ordered Cd0.2Hg0.8S0.2Te0.8 (space group Imm2)
functional: Stillinger-Weber (force field)
volume: 31.8 Å³ per atom

tin germanide SnGe2 (space group C2/m)
functional: PET-MAD-S 1.6 (machine-learned potential)
volume: 27.0 Å³ per atom

Na3Ba3AsSb2 (space group P-62m)
functional: HSE06
volume: 33.9 Å³ per atom

gold indium bismuth antimonide Au3InBiSb (space group Amm2)
functional: r2SCAN
volume: 24.0 Å³ per atom

InAl2As2Sb (space group Cm)
functional: PET-OMAD-S (machine-learned potential)
volume: 26.5 Å³ per atom

Al (space group R-3m)
functional: r2SCAN
volume: 16.0 Å³ per atom
lab value: Al (Fm-3m): volume 16.60 Å³/atom (diffraction)

Mo4BSi (space group P4/mcc)
functional: r2SCAN+SOC
volume: 13.3 Å³ per atom

ordered W1.5Mo0.5Cr (space group P4/mmm)
functional: PET-OMat-S (machine-learned potential)
volume: 14.6 Å³ per atom